First-principles data

WMoS3Se, sheet, +1.6% uniaxial strain in its plane, at right angles to a shortest lattice vector; DFT (LDA); hole mass (harmonic mean over directions): 2.713 m_e
IrCu6Al [R-3m], -3% biaxial strain in the (0001) plane, other dimensions held; DFT-PBE; density of states within about 0.2 eV of the Fermi level: 0.487 states/eV per atom
copper(I) oxide (Cu₂O) [Pn3̄m, cubic]; DFT-PBEsol; volume: 13 Å³ per atom [observed: volume = 12.97 Å³/atom (diffraction)]
half-Heusler HfNiSn [F-43m]; GW (G0W0 from PBE) (remark: doubtful: the step to a band edge, which was taken from another method's bands, may not hold here); computed band gap: 0.9 eV [observed: band gap = 0.49 eV (roughly, above 200 K, from the activation of conduction, on a single crystal)]
zirconium niobium nitride Zr₂NbN₃ [I4/mmm, tetragonal]; vdW-DF2; density of states within about 0.2 eV of the Fermi level: 0.412 states/eV per atom
gamma-gallium selenide [R3m, rhombohedral], (0001)-plane biaxial strain: +2%, cell clamped out of plane; r2SCAN+D3(BJ); hole mass (harmonic mean over directions): 0.296 m_e; energy relative to the unstrained cell: 7.246 meV/atom; mean in-plane stress, positive in tension: 2.398 GPa [observed: GaSe (phase not stated): hole mass = 0.5 m_e (density-of-states, approximate value, p-type, Hall constant)]
S₄Se₄TaW₃ [P6̄m2, hexagonal]; DFT-PBE (remark: doubtful); density of states within about 0.4 eV of the Fermi level: 0.211 states/eV per atom
magnesium germanium nitride (MgGeN₂) [P3m1, trigonal]; DFT-PBEsol (remark: doubtful: the gap is so narrow that the bands may be crossed or inverted); computed band gap: 0.1 eV [observed: MgGeN2 (Pna21): band gap = 4.28 eV (film, optical transmittance)]
MoSeTe [P3̄m1, trigonal], (0001)-plane biaxial strain: +2.4%, cell clamped out of plane; DFT (LDA); computed band gap: 0.4 eV
Y-Sc-Hg compound Y₃ScHg₄ [Im3̄m, cubic]; DFT-PBE; lowest optical phonon at the zone centre (negative if imaginary): 18.64 cm⁻¹
Si5C3 [Pm], at 6 GPa; DFT-PBEsol; density of states within about 0.2 eV of the Fermi level: 0.233 states/eV per atom
Sc4CdPb [P-6m2], +2% uniaxial strain along [1-100]; DFT-PBEsol; mean transverse strain: -0.652 %
hafnium titanium oxide HfTi₃O₈ [C222, orthorhombic], -3% isotropic strain within the (001) plane; DFT-PBEsol; computed band gap: 2.1 eV
zinc mercury selenide ZnHgSe₂ [P4̄m2, tetragonal]; DFT-PBE; volume: 27 Å³ per atom
indium arsenate (InAsO₄) [P3₁21, trigonal]; MACE-MPA-0 (machine-learned potential); formation energy: -1.5 eV per atom [observed: InAsO4 (phase not stated): formation enthalpy = -233.8 kcal/mol (298 K)]
CoGe₂Ni₃Si₂ [Pmm2, orthorhombic]; DFT (r2SCAN); volume: 12 Å³ per atom
potassium scandium hafnium oxide KScHf₂O₆ [Amm2, orthorhombic]; PBE+U (remark: doubtful); mean electron effective mass: 2.05 electron masses
iridium nickel silicide IrNi₃Si₄ [Pm, monoclinic], +0.75% isotropic strain within the (010) plane; DFT-PBEsol; density of states within about 0.2 eV of the Fermi level: 0.268 states/eV per atom; energy relative to the unstrained cell: 0.567 meV/atom; mean in-plane stress, positive in tension: 0.864 GPa
yttrium dialuminide (YAl₂) [Fd3̄m, cubic]; MACE-MPA-0 (machine-learned potential); longitudinal speed of sound in a polycrystal: 6.090 km/s; transverse speed of sound in a polycrystal: 3.765 km/s; elastic Debye temperature: 452.6 K [observed: Debye temperature = 289 K (MgCu2 type, from Bloch-Grüneisen fit to resistivity, Bloch-Grüneisen resistivity fit)]
Ag4NBr [P-43m]; revPBE; elastic constant C11: 27.96 GPa; elastic constant C12: 30.04 GPa; elastic constant C44: 0.72 GPa
Dy2Gd2B5 [Pbam]; PBE+U; formation energy: -0.2 eV per atom
calcium titanium tin oxide Ca₂TiSnO₆ [P4/mmm, tetragonal]; rigid-ion Morse (force field); elastic constant C44: 97.09 GPa; Poisson's ratio (Hill average): 0.254; longitudinal speed of sound in a polycrystal: 7.994 km/s; transverse speed of sound in a polycrystal: 4.588 km/s; elastic Debye temperature: 659.8 K
molybdenum gallium arsenide MoGaAs [I4mm, tetragonal], -1.6% isotropic strain within the (110) plane; DFT (LDA); density of states within about 0.2 eV of the Fermi level: 0.212 states/eV per atom; mean Fermi velocity: 3.578 10⁵ m/s; energy relative to the unstrained cell: 10.36 meV/atom; mean in-plane stress, positive in tension: -7.527 GPa
GeMgP₄Si₂ [I4̄, tetragonal]; AM05 (remark: doubtful: it includes the strain energy of another functional's geometry); formation energy: -0.1 eV per atom